First-principles data

* β-BiI: revPBE+D3 volume per atom 41 Å³ per atom [experimental value: volume 39.78 Å³/atom (diffraction)]
* MoS2, sheet, +0.75% uniaxial strain along a shortest lattice vector: PET-OMat-S (machine-learned potential) lowest q = 0 optical phonon frequency ν_opt (minus sign if imaginary) 272.8 cm⁻¹